compound & space group & system & experimental value & method & remark & result \\
\hline
orthorhombic ordered Mg$_{1.5}$Zn$_{0.5}$Cu & No. 65 & - & - & PET-OMAD-S (machine-learned potential) & - & shear modulus (Hill average) 31.35 GPa; Young's modulus (Hill average) 81.05 GPa; Poisson's ratio (Hill average) 0.293; longitudinal speed of sound in a polycrystal 4.774 km/s; transverse speed of sound in a polycrystal 2.584 km/s; elastic Debye temperature 343.3 K \\
monoclinic Mg$_6$Te$_5$Se & No. 12 & uniaxial strain ε = -2.4% along [010] & - & WC & doubtful & mean electron mass 0.21 electron masses \\
Zr4Pt4SnGeSi2 & Pm & +2.4% uniaxial strain along [001] & - & PBE0-1/3 & - & calculated band gap 2.47 eV \\
Ti2P & Pnma & - & Ti2P (P-62m): volume = 14.75 Å³/atom (diffraction) & GGA-PBEsol & - & volume 14.4 Å³ per atom \\
monoclinic LaCO & No. 12 & - & - & GGA-PBEsol & - & volume 16.7 Å³ per atom \\
tetragonal ordered Hf$_{0.5}$Zr$_{0.5}$O$_2$ & No. 88 & (001) in-plane biaxial strain of -1% & - & HSE06@PBE & - & calculated smallest direct gap 6.330 eV \\
tetragonal Ag$_4$AuSnSb$_2$ & No. 115 & - & - & GGA-PBEsol & - & density 10.32 g/cm³; mean distance to the nearest neighbour 2.956 Å; lattice constant a 4.248 Å; lattice constant c 8.831 Å; mean distance from the Au site to its 12 nearest neighbours 2.985 Å \\
tetragonal CaHfN$_2$ & No. 141 & - & - & PET-MAD-S 1.6 (machine-learned potential) & - & lowest optical phonon at the zone centre (negative if imaginary) -147.5 cm⁻¹ \\